We ran r²SCAN+rVV10 on ZrHfSi<sub>2</sub> (Pmmm) (cell parameters taken from ZrTiSi<sub>2</sub>) and found that its calculated band gap is 0.00 eV.
We ran HSEsol on Al<sub>2</sub>B<sub>2</sub>N<sub>3</sub>As (P-6m2) (cell parameters taken from Al<sub>2</sub>B<sub>2</sub>N<sub>3</sub>P) and found that its calculated band gap is 0.16 eV.
We ran WC on Ti<sub>3</sub>Cu (Pm-3n) and found that its calculated band gap is 0.00 eV.
We ran r2SCAN meta-GGA on antifluorite Na<sub>2</sub>S (Fm-3m) (biaxial ε<sub>∥</sub> = -1.6%, (001) plane) and found that its calculated band gap is 3.21 eV.
When V<sub>2</sub>HfTa<sub>2</sub>C<sub>5</sub> (Immm) (biaxial ε<sub>∥</sub> = +0.8%, (010) plane) is calculated with r2SCAN meta-GGA, the calculated band gap is 0.00 eV.
We ran DFT (PBEsol) on K2CaZnF6 (P4/mmm) and found that its calculated band gap is 4.58 eV.
We ran HSE06 hybrid DFT on CdI2-type MnI<sub>2</sub> (at 8 GPa) (remark: not the ground state) and found that its calculated band gap is 2.21 eV. In the lab, MnI2 (P-3m1) shows a band gap of 4.4 eV (film, 1 layer, scanning tunnelling microscopy and spectroscopy).
When HfNbCN (R3m) (uniaxial strain ε = -3% along [1-100]) is calculated with DFT-LDA, the calculated band gap is 0.00 eV.